{"compound": "ZrSi2", "space_group": "Cmcm", "system": "+3.6% biaxial strain in the (001) plane", "experiment": "unstrained ZrSi2 (Cmcm): volume = 16.79 Å³/atom (diffraction)", "method": "PBE", "volume per atom [A^3/atom]": 17.7}
{"compound": "niobium tungsten sulfide (NbW3S8)", "system": "atomically thin sheet, uniaxial ε = -2.4% along the shortest lattice translation", "method": "r²SCAN", "electron work function [eV]": 5.85}
{"compound": "cubic ordered AlSb0.25P0.75", "space_group": "P-43m", "system": "under uniaxial strain of +2% in the [001] direction", "method": "r²SCAN", "remark": "without LO-TO splitting", "highest optical phonon frequency at Γ [cm⁻¹]": 412}
{"compound": "hexagonal gadolinium chromium antimonide (Gd3CrSb5)", "space_group": "P6_3/mcm", "method": "PBE+U", "unit-cell parameter a [Å]": 9.241, "unit-cell parameter c [Å]": 6.302}
{"compound": "Pb2ZrTiO6", "space_group": "Amm2", "method": "PBE", "remark": "without LO-TO splitting", "highest optical phonon frequency at Γ [cm⁻¹]": 778}
{"compound": "In3ScN4", "space_group": "Pc", "method": "LDA", "volume per atom [A^3/atom]": 14.9}
{"compound": "Ge6SeTe5", "space_group": "Cm", "system": "-1% biaxial strain in the (001) plane", "method": "LDA", "remark": "doubtful", "orientationally averaged effective hole mass (harmonic average) [m_e]": 0.138}
{"compound": "monoclinic tungsten molybdenum nitride (WMo5N6)", "space_group": "C2/m", "system": "under uniaxial strain of +1% in the [001] direction", "method": "PET-MAD-S 1.6 (machine-learned potential)", "volume per atom [A^3/atom]": 10.0}
{"compound": "trigonal ScB5N6", "space_group": "P3m1", "method": "r²SCAN+D3(BJ)-ATM+SOC", "remark": "doubtful", "density of electronic states g(E) within roughly 0.4 eV on either side of the Fermi level [states/eV per atom]": 0.099}
{"compound": "trigonal ordered In0.5Ga0.5P", "space_group": "P3m1", "system": "+1.6% (0001) biaxial strain", "experiment": "unstrained In0.5Ga0.5P (alloy, F-43m): highest zone-centre phonon = 372 cm⁻¹ (infrared transmission)", "method": "MACE-MPA-0 (machine-learned potential)", "remark": "without LO-TO splitting", "highest optical phonon frequency at Γ [cm⁻¹]": 333}
{"compound": "tetragonal WTeMo2O12", "space_group": "I4mm", "method": "SevenNet-l3i5 (machine-learned potential)", "volume per atom [A^3/atom]": 14.3}
{"compound": "calcite-type FeBO3", "space_group": "R-3c", "method": "PBE", "remark": "not the ground state", "net magnetic moment μ [Bohr magnetons per atom]": 0.99}
{"compound": "monoclinic ordered Sn0.6Si0.4", "space_group": "Cm", "system": "-2% (001) biaxial strain", "method": "GFN1-xTB (tight binding)", "strain energy per atom [meV/atom]": 3.204, "mean biaxial stress (tension positive) [GPa]": -0.511}
{"compound": "rhombohedral scandium gallium oxide (ScGaO3)", "space_group": "R3c", "system": "with the lattice vectors of ScAlO3", "method": "mBJ", "calculated band gap [eV]": 6.39}
{"compound": "WMoS4", "space_group": "P-3m1", "experiment": "WMoS4 (alloy, P63/mmc): band gap = 1.4 eV (photoluminescence at ambient conditions)", "method": "GFN1-xTB (tight binding)", "remark": "doubtful: it relaxed to a cell whose proportions differ from the given one's by over 8%", "calculated band gap [eV]": 0.72}
{"compound": "hexagonal scandium yttrium oxide (ScYO3)", "space_group": "P6_3/mmc", "method": "PBEsol", "calculated Eg^dir [eV]": 3.257}